1. Mn2Co21B6 in Fm-3m: r²SCAN DOS at EF 0.87 per eV per atom
2. CsK4CuSb2 in R-3m: r2SCAN+rVV10 effective mass of electrons in the (001) plane 0.25 m0, c-axis electron effective mass 0.23 m0
3. Sr2CoGe2O7 in P-421m: r2SCAN+U maximum integrated spin magnetization within an atomic sphere 2.50 μB, avg. spin splitting (VBM − 1 eV to VBM) 0.000 eV, splitting between spin-up and spin-down bands averaged over the bottom 1 eV of empty states 0.001 eV, altermagnetic stabilisation energy, min E_other − min EAM 0.0 meV per magnetic atom [lab value: ordered moment = 2.81 μB (for Co, 2.5 K, neutron powder diffraction)]
4. LaOsGeSi in P21/m: r²SCAN R(450 nm) 44 %, R(550 nm) 44 %, R(633 nm) 43 %, R(650 nm) 43 %